Simulation summary

Task: estimate the vdW-DF2 result for the MgSc2Se(11-20) surface [R-3m] (3.6 Å film).
Answer: near-Fermi-level density of states (DOS, window half-width ≈ 0.2 eV) 1.525 states/eV per atom

Task: estimate the PBEsol result for a neutral Ti vacancy in TiMnIrGe [F-43m] (32-atom cell, from the pure elements) (remark: doubtful).
Answer: energy of formation 3.3 eV

Task: estimate the r2SCAN result for Si substituting for Pd in B2 MnPd [Pm-3m] (1 in 16).
Answer: substitutional energy 1.1 eV

Q: What does r2SCAN give for a slab model of the (001) surface of Fe4Al3 (about 10 Å thick ({100} on the underlying cubic axes), with In for the outermost Al)?
A: The E_vac − E_F is 4.0 eV.

Q: What does r2SCAN give for the HfTi6Sn4(10-11) surface [R-3m] (4.8 Å film)?
A: The surface formation energy is 1.5 J/m².

Task: estimate the r2SCAN result for Se substituting for O (next to 1 Ti) in Ruddlesden-Popper Sr2TiO4 [I4/mmm] (12.5% Se).
Answer: theoretical largest eigenvalue gap in the neighborhood of the Fermi level 2.230 eV and theoretical energy separation between the highest filled and lowest empty states 2.230 eV
Experiment gives undoped Sr2TiO4 (I4/mmm) a band gap of 3.25 eV (powder, photoelectrochemical photocurrent spectrum).

Task: estimate the vdW-DF-cx result for SrNi4P2 [P42/mnm] (remark: doubtful: it includes the strain energy of another functional's geometry).
Answer: formation energy per atom -0.6 eV/atom

Task: estimate the r2SCAN result for CaLaGeSn [C2].
Answer: near-Fermi-level density of states (DOS, window half-width ≈ 0.4 eV) 0.566 states/eV per atom

Task: estimate the r2SCAN result for a palladium substitutional on copper (Pd_Cu) in TaRhCu4 [F-43m] (6.25% Pd).
Answer: a-axis lattice constant 6.741 Å, mean distance between the dopant and its 6 nearest neighbours 2.438 Å and ΔV/V (per-atom volumes) 1.524 %

Task: estimate the r2SCAN result for Nb8Sn [I4/mmm].
Answer: a-axis lattice constant 9.893 Å, c-axis length 3.388 Å, theoretical density 8.633 g/cm^3, mean nearest-neighbor separation 2.841 Å and average distance from Nb to its 14 nearest neighbors 3.070 Å

Task: estimate the MS1 result for K substituting for Ba in BaCO3 [Ama2] (25% K).
Answer: cell spin magnetic moment 1 Bohr magnetons and maximum site-projected spin moment 0.095 Bohr magnetons

Q: What does N12 give for I substituting for Te (next to 1 Hg and 3 Zn) in HgZn3SeTe3 [P3m1] (1 in 12)?
A: The theoretical energy separation between the highest filled and lowest empty states is 0.000 eV.